Calculations on TaTiSi4 (space group F222) with DFT-PBE yield an average volume per atom of 14.4 Å³ per atom.
Calculations on K4Mn3ZnF12 (space group Im-3m) with PBE+U yield an average volume per atom of 15.1 Å³ per atom.
With SevenNet-0 (machine-learned potential), we obtain for Ta2NbN3 (space group Amm2) an average volume per atom of 11.0 Å³ per atom.
Calculations on Sr2AlSbO6 (space group Fm-3m) (+2.25% uniaxial strain along [110]) with PET-OMat-S (machine-learned potential) yield an average volume per atom of 12.3 Å³ per atom.
With rigid-ion Morse (force field), we obtain for SiGeO4 (space group P21/c) (+2.25% biaxial strain in the (001) plane) an average volume per atom of 9.1 Å³ per atom.
Calculations on Cd6S3SeTe2 (space group P3m1) with DFT (LDA) yield an average volume per atom of 27.4 Å³ per atom.
With PET-MAD-S 1.6 (machine-learned potential), we obtain for Ge2Si9C (space group P3m1) an average volume per atom of 18.9 Å³ per atom.
With DFT (LDA), we obtain for cubic BaTiO3 (pressure: 4 GPa) an average volume per atom of 12.1 Å³ per atom. In experiments on BaTiO3 (Pm-3m) at ambient pressure, the volume is 13.61 Å³/atom (diffraction).
With CHGNet 0.3.0 (machine-learned potential), we obtain for SnGe9Si2 (space group P3m1) (+2.4% biaxial strain in the (0001) plane) an average volume per atom of 24.5 Å³ per atom.
With PET-OMAD-S (machine-learned potential), we obtain for CdSiO3 (space group C2/m) (pressure: 6 GPa) an average volume per atom of 10.3 Å³ per atom. As measured, CdSiO3 (P21/c) at ambient pressure has a volume of 12.62 Å³/atom (293 K, diffraction).
With DFT (LDA), we obtain for TaNbCN (space group P4/mmm) an average volume per atom of 10.6 Å³ per atom.
With DFT-PBEsol, we obtain for ordered Hf0.5Zr0.5NbO4 (space group Amm2) (-1% biaxial strain parallel to (001)) an average volume per atom of 10.4 Å³ per atom.
Calculations on Cu2CoSn (space group Fm-3m) (at 8 GPa) with DFT-r2SCAN (remark: doubtful: the run may have ended in a false, metastable or unconverged electronic or spin state) yield an average volume per atom of 13.0 Å³ per atom.
With PET-MAD-S 1.6 (machine-learned potential), we obtain for Mn2FeNi (space group P4/mmm) (+0.5% biaxial strain parallel to (100)) an average volume per atom of 10.3 Å³ per atom.
With PBE+D3(BJ), we obtain for Pd3Bi2AlCl2 (space group I-4m2) (pressure: 1 GPa) an average volume per atom of 21.3 Å³ per atom.
Calculations on Sn2Zn3SSe4 (space group Cm) with DFT (LDA) yield an average volume per atom of 20.6 Å³ per atom.
Calculations on W2SSe3 (space group P3m1) (-1% uniaxial strain along [1-100]) with PET-OMat-S+D3(BJ) (machine-learned potential) yield an average volume per atom of 19.2 Å³ per atom.
Calculations on antiperovskite CdCNi3 with DFT-PBE yield an average volume per atom of 11.5 Å³ per atom.
With DFT-PBEsol, we obtain for La2PbS4 (space group I-42d) (-2.4% biaxial strain parallel to (110)) an average volume per atom of 22.8 Å³ per atom.
With DFT-r2SCAN, we obtain for cubic SrTiO3 an average volume per atom of 12.0 Å³ per atom. Experimentally, it has a volume of 11.91 Å³/atom (diffraction).
Calculations on Sn2Hf4C3Ge3 (space group P3m1) with DFT (LDA) yield an average volume per atom of 19.2 Å³ per atom.
With PET-OMat-S (machine-learned potential), we obtain for Cd6S5Te (space group P3m1) an average volume per atom of 27.7 Å³ per atom.
With MACE-MPA-0 (machine-learned potential), we obtain for LaScTa2O8 (space group Cm) (-1% biaxial strain parallel to (001)) an average volume per atom of 13.7 Å³ per atom.
With DFT-r2SCAN, we obtain for TaMo2N3 (space group P-3m1) an average volume per atom of 10.2 Å³ per atom.